According to r2SCAN, Cs2Ti2O5 (space group C2/m) has a volume per atom of 18.0 Å³ per atom.

At the r2SCAN level, Ca4Ta2O9 (space group P21/c) shows a volume per atom of 12.7 Å³ per atom.

Experimentally, Cu1 O1 (C2/c) has a volume of 10.11 Å³/atom (diffraction). According to r²SCAN+U+rVV10, Cu1 O1 (space group P-1) has a volume per atom of 10.0 Å³ per atom.

As measured, Mg2V2O7 (P-1) has a volume of 12.13 Å³/atom (diffraction). At the r²SCAN+rVV10 level, Mg2V2O7 (space group P-3) shows a volume per atom of 10.8 Å³ per atom.

In experiments on BiB3O6 (C2), the volume is 11.13 Å³/atom (diffraction). According to HSE06, α-BiB3O6 (space group C2) has a volume per atom of 11.9 Å³ per atom.

In experiments on GeO2 (P42/mnm), the volume is 9.23 Å³/atom (diffraction). According to r2SCAN, cristobalite-type GeO2 (space group P41212) has a volume per atom of 14.7 Å³ per atom.

As measured, Cd (P63/mmc) has a volume of 21.59 Å³/atom (diffraction). At the r2SCAN level, hcp Cd shows a volume per atom of 22.1 Å³ per atom.

According to r2SCAN, Mg1 Ru1 Sb1 (space group F-43m) has a volume per atom of 19.8 Å³ per atom.

At the r2SCAN level, Ti2Fe3Al (space group P63/mmc) shows a volume per atom of 13.5 Å³ per atom.

At the r2SCAN level, Cu1 Pt2 Rh1 (space group Cmmm) shows a volume per atom of 14.0 Å³ per atom.

At the r²SCAN+U level, Ba5 Mn5 O48 S12 Tl2 (space group P1) shows a volume per atom of 14.4 Å³ per atom.

According to r2SCAN, In1 Nb2 O5 (space group Pnma) has a volume per atom of 16.9 Å³ per atom.

At the r²SCAN+rVV10 level, Ba1 Ga1 Li1 Mg1 N4 Si1 (space group I41/a) shows a volume per atom of 12.3 Å³ per atom.

According to r2SCAN, Ag6 As2 Sr1 (space group P4/mmm) has a volume per atom of 20.0 Å³ per atom.

As measured, LiAlSi2O6 (C2/c) has a volume of 9.71 Å³/atom (293 K, diffraction). At the r2SCAN level, spodumene (LiAlSi2O6) shows a volume per atom of 9.7 Å³ per atom.

According to r2SCAN, Hf1 Mg1 Se3 (space group R-3) has a volume per atom of 24.0 Å³ per atom.

At the r²SCAN+U level, CaLaCe2Al3SiO12 (space group C2/c) shows a volume per atom of 10.4 Å³ per atom.

At the r2SCAN level, Cs1 Mn1 N2 (space group Cmce) shows a volume per atom of 19.0 Å³ per atom.

At the r²SCANh level, K2MgGe (space group Cmcm) shows a volume per atom of 34.9 Å³ per atom.

At the r2SCAN level, ScTiCN (space group P4/mmm) shows a volume per atom of 10.8 Å³ per atom.

At the r2SCAN level, Cu1 Ru15 Ti16 (space group Fm-3m) shows a volume per atom of 14.4 Å³ per atom.

At the r2SCAN level, N5 Sc2 Ta2 Ti1 (space group R-3m) shows a volume per atom of 10.6 Å³ per atom.

At the r2SCAN level, B2 Be1 Ge2 O8 (space group I41/acd) shows a volume per atom of 7.7 Å³ per atom.

According to r2SCAN, Sb4 Y5 (space group Cmce) has a volume per atom of 28.4 Å³ per atom.

At the r²SCAN+rVV10 level, Mg4RuBr4Cl6 (space group C2/m) shows a volume per atom of 23.1 Å³ per atom.

According to r²SCANh, Al2 Pt1 Rh2 Sb1 Ta3 (space group I-4m2) has a volume per atom of 18.4 Å³ per atom.

At the r²SCAN+rVV10 level, Ga1 Mg18 Ni8 Sb8 Te12 Zn1 (space group Pm) shows a volume per atom of 22.1 Å³ per atom.

According to HSE06, K2 O3 Se2 Ti2 (space group C2/m) has a volume per atom of 20.7 Å³ per atom.

At the r²SCAN+U level, Mn3 Nb8 O16 (space group Pmna) shows a volume per atom of 12.3 Å³ per atom.

According to r2SCAN, Ga5 La3 O14 Si1 (space group P3) has a volume per atom of 12.8 Å³ per atom.

At the PBEsol level, C1 Ga3 Ta2 Zr3 (space group P63/mcm) shows a volume per atom of 16.5 Å³ per atom.

According to r²SCAN+rVV10, Li2 Rb2 S1 Se1 (space group P4mm) has a volume per atom of 24.6 Å³ per atom.